r2SCAN predicts that SrCaMnO$_4$ in I4mm has a net moment of 0.00 μB per atom.

r2SCAN gives Fe$_5$Al$_4$Si in P4/mmm (remark: the magnetic order is undecided) a net moment of 0.27 μB per atom.

r2SCAN gives Rb$_3$Ir$_2$H$_9$ in P6$_3$/mmc a net moment of 0.00 μB per atom.

r2SCAN predicts that Pr2RhB10 in Pbam (remark: 4f moments left out) has a net moment of 0.00 μB per atom.

r2SCAN predicts that Sr$_2$PtH$_6$ in Cmce has a net moment of 0.00 μB per atom.

r²SCAN+rVV10 gives Zn$_2$(BO$_3$)(OH) in P2$_1$ a net moment of 0.00 μB per atom.

r2SCAN predicts that Li$_2$V$_6$O$_{13}$ in C2/m has a net moment of 0.29 μB per atom.

r2SCAN gives Tm$_4$Ni$_2$C$_5$ in Pmm2 (remark: 4f moments left out) a net moment of 0.00 μB per atom.

r2SCAN predicts that ScMnGe in P$\bar{6}$2m has a net moment of 0.00 μB per atom.

r2SCAN predicts that D019 Mg$_3$Al has a net moment of 0.00 μB per atom.

r2SCAN predicts that AuGa in Pnma has a net moment of 0.00 μB per atom.

r2SCAN gives SiC4H8Br4 in P21/m a net moment of 0.00 μB per atom.

r²SCAN+U predicts that MgFeCrO4 in Imma has a net moment of 0.29 μB per atom.

r²SCAN+rVV10 gives Ba$_2$MgP$_2$ in Cmc2$_1$ a net moment of 0.00 μB per atom.

r²SCAN+rVV10 gives HgCd$_2$Te$_2$Se in Cmc2$_1$ a net moment of 0.00 μB per atom.

r2SCAN predicts that MnCoGe in P6$_3$mc (remark: the magnetic order is undecided) has a net moment of 0.00 μB per atom. As measured, MnCoGe (Pnma) has a saturation moment per atom of 1.29 μB (polycrystal, 2 K, magnetometry to 7 T).

r2SCAN gives B2 AuZn in Pm$\bar{3}$m a net moment of 0.00 μB per atom.

r²SCAN+rVV10 gives LaPd$_5$Sb in P4/mmm a net moment of 0.00 μB per atom.

HSEsol gives Cu$_2$MnI$_4$ in I$\bar{4}$2m a net moment of 0.00 μB per atom.

r2SCAN predicts that Na$_4$CaUO$_6$ in Fdd2 has a net moment of 0.00 μB per atom.

r²SCAN+U+rVV10 gives NH4FePO4·H2O in Pc a net moment of 0.00 μB per atom.

r2SCAN gives LaNi4Ga in P-6m2 a net moment of 0.00 μB per atom.

r2SCAN gives CaNi$_4$B$_4$ in P4$_2$/n a net moment of 0.00 μB per atom.

HSE06+D3 gives ZnSiBi$_2$ in I$\bar{4}$2d a net moment of 0.00 μB per atom.

r2SCAN gives Sc$_3$MgCd$_4$ in I4/mmm a net moment of 0.00 μB per atom.

r2SCAN gives Ba$_2$CuGeSi$_2$ in Fmmm a net moment of 0.00 μB per atom.

r²SCAN+rVV10 predicts that Pb$_7$Bi$_4$Se$_{13}$ in C2/m has a net moment of 0.00 μB per atom.

r2SCAN gives MgBeSi2As4 in I-4 a net moment of 0.00 μB per atom.

r2SCAN predicts that cerium ruthenium phosphide (CeRu4P12) in No. 204 (remark: the magnetic order is undecided) has a net moment of 0.00 μB per atom.

r2SCAN predicts that Sr2CdTeO6 in P21/c has a net moment of 0.00 μB per atom.

r2SCAN gives Ta$_5$Mn$_4$Ru in P4/mmm a net moment of 0.00 μB per atom.

r²SCAN+U gives LiLa$_2$FeO$_6$ in R$\bar{3}$ a net moment of 0.00 μB per atom.